First-principles data

compound; space group; system; method; remark; result; measured
GaAl2PAs2; No. 119; -; DFT-PBE; -; orientationally averaged effective hole mass (harmonic average) 0.207 m₀; -
rock-salt HfN; No. 225; -; vdW-DF; -; D(E) averaged from about 0.4 eV below to about 0.4 eV above EF 0.313 states/eV per atom; -
BaAlGeH; No. 156; -; PBEsol+SOC; doubtful: it includes the strain energy of another functional's geometry; E_form -0.57 eV atom⁻¹; -
MgZnSe2; R-3m; -; DFT-PBEsol; -; "elastic tensor component C33 133.0 GPa; elastic tensor component C44 33.27 GPa; Hill-averaged Poisson ratio 0.292; polycrystalline longitudinal sound velocity 4.748 km s⁻¹; polycrystalline transverse sound velocity 2.574 km s⁻¹; Debye temperature derived from elastic moduli 318.6 K"; -
C15 CaAl2; No. 227; -; DFT-PBEsol; -; "D(E) averaged from about 0.2 eV below to about 0.2 eV above EF 0.469 states/eV per atom; Voigt–Reuss–Hill shear modulus 45.00 GPa; Hill-averaged Young's modulus 107.7 GPa; elastic tensor component C11 118.0 GPa; elastic tensor component C12 29.85 GPa; elastic tensor component C44 45.62 GPa"; Young's modulus = 85.5 GPa (nanoindentation), C11 = 97 GPa
ThCr2Si2-type BaRh2As2; I4/mmm; -; DFT-r2SCAN; -; "theoretical density 7.647 g/cm³; ⟨dNN⟩ 2.644 Å; a-axis length 4.052 Å; lattice constant c 13.04 Å; average Rh-site bond length (4 nearest neighbors) 2.448 Å"; a = 4.053, c = 12.77 Å (tetragonal ThCr2Si2 type, single crystal X-ray diffraction)
A15 Nb3Sn; Pm-3n; +0.5% biaxial strain in the (001) plane; DFT-r2SCAN; -; cell volume per atom 18.7 Å³ per atom; unstrained Nb3Sn (Pm-3n): volume = 18.64 Å³/atom (diffraction)
ordered Hf0.25Ti0.75N; No. 123; -; SevenNet-0 (machine-learned potential); -; cell volume per atom 10.2 Å³ per atom; -
vacancy-ordered double perovskite Cs2WCl6; -; -; DFT-PBE; -; cell volume per atom 33.3 Å³ per atom; volume = 29.87 Å³/atom (293 K, diffraction)
fluorite-type NbH2; Fm-3m; +2.4% uniaxial strain along [001], other dimensions held; DFT-r2SCAN; without LO-TO splitting; maximum zone-center phonon frequency (no LO-TO splitting) 1260 cm-1; -
cubic InP; No. 216; -; DFT (LDA); -; cell volume per atom 24.7 Å³ per atom; volume = 25.27 Å³/atom (diffraction)
ordered ZnS0.5Se0.5; No. 115; under biaxial strain of +3% in the (001) plane; DFT-PBEsol; -; (001) out-of-plane strain -3.724 %; -
Pt2Al3; P-3m1; -0.5% uniaxial strain along [0001]; DFT-r2SCAN; -; "ρ × λ parallel to the c axis 28.25 10⁻¹⁶ Ω m²; E_strain 0.330 meV per atom; σ (uniaxial, tension positive) -1.370 GPa"; -
alpha-Li2O; -; under biaxial strain of -3% in the (001) plane; rigid-ion Morse (force field); -; "E_strain 8.200 meV per atom; direction-averaged in-plane stress σip (positive for tension) -5.430 GPa"; -
Bi2O2Se; No. 139; -; PET-OMAD-S (machine-learned potential); -; "Tr(κL)/3 at room temperature 2.438 W m⁻¹ K⁻¹; in-plane (⊥ c) lattice thermal conductivity at room temperature 2.933 W m⁻¹ K⁻¹; lattice thermal conductivity in the c direction at room temperature 1.447 W m⁻¹ K⁻¹; orientation-averaged phonon thermal conductivity at room temperature for isotopically pure material 2.453 W m⁻¹ K⁻¹"; thermal conductivity = 1 W/(m K) (polycrystal, 295 K, measured total), thermal conductivity = 1.74 W/(m K) (single crystal, in the basal plane, 300 K, frequency-domain thermoreflectance), thermal conductivity = 0.92 W/(m K) (single crystal, along c, 300 K, frequency-domain thermoreflectance)
RuMo; No. 164; constrained to the RuIr lattice; WC; -; "D(E) averaged from about 0.2 eV below to about 0.2 eV above EF 0.876 states/eV per atom; mean carrier speed at the Fermi energy 4.568 10⁵ m/s"; -
NaCl-type ScSe; -; [110] axis strained uniaxially by +1.5%; DFT-PBEsol; doubtful; "electron-phonon coupling constant λ 1.153; mean free path of electrons at room temperature 1.949 nm"; -
ScInGaN3; No. 156; -; PET-OMat-S+D3(BJ) (machine-learned potential); -; bulk modulus B0 193 GPa; -
BN; No. 187; (0001) plane strained biaxially by -4.5%, remaining dimensions unchanged; DFT-r2SCAN; -; electron effective mass m* 0.69 m₀; -
zinc-blende BeSe; -; -; DFT-PBE; -; electron effective mass m* 0.35 m₀; -
SbBN2; P-4m2; -; DFT-PBEsol; -; cell volume per atom 10.4 Å³ per atom; -
ordered In0.75Ga0.25P; No. 215; -; PET-OMAD-S (machine-learned potential); -; "polycrystalline longitudinal sound velocity 4.868 km s⁻¹; polycrystalline transverse sound velocity 2.635 km s⁻¹; Debye temperature derived from elastic moduli 303.4 K"; -
Ru2IrNi; No. 187; -; WC; -; "D(E) averaged from about 0.2 eV below to about 0.2 eV above EF 1.028 states/eV per atom; mean carrier speed at the Fermi energy 4.061 10⁵ m/s"; -
PtAgCu2; I-4m2; -; DFT-PBEsol; -; "a-axis length 3.759 Å; lattice constant c 7.743 Å; theoretical density 13.05 g/cm³; ⟨dNN⟩ 2.658 Å"; -
TiCu; No. 62; -; PET-OMAD-S (machine-learned potential); without LO-TO splitting; maximum zone-center phonon frequency (no LO-TO splitting) 291 cm-1; -
Zr2N2S; No. 164; under biaxial strain of -1.5% in the (0001) plane; DFT-r2SCAN; -; "E_strain 7.778 meV per atom; direction-averaged in-plane stress σip (positive for tension) -5.665 GPa"; -
chalcopyrite AgInTe2; -; -; DFT-PBEsol; -; "a-axis length 6.431 Å; lattice constant c 12.77 Å; theoretical density 6.011 g/cm³; ⟨dNN⟩ 2.762 Å"; a = 6.406 Å (chalcopyrite), density = 6.12 g/cm³ (chalcopyrite, X-ray)
HfZr2N3; No. 139; -; DFT-r2SCAN; -; E_form -1.93 eV atom⁻¹; -
CaZnSbF; No. 129; -; DFT (LDA); -; "elastic tensor component C33 82.61 GPa; elastic tensor component C44 2.39 GPa; Hill-averaged Poisson ratio 0.408; polycrystalline longitudinal sound velocity 3.778 km s⁻¹; polycrystalline transverse sound velocity 1.488 km s⁻¹; Debye temperature derived from elastic moduli 189.7 K"; -
ScAlN2; P4/mmm; +3.6% uniaxial strain along [110]; mBJ; -; calculated bandgap 1.68 eV; -
c-BP; -; -; GW (G₀W₀@PBE); -; calculated bandgap 1.92 eV; band gap = 2.0 eV (300 K)
Zr3Sn; No. 223; constrained to the Nb3Sn lattice; DFT-PBEsol; -; D(E) averaged from about 0.2 eV below to about 0.2 eV above EF 1.212 states/eV per atom; -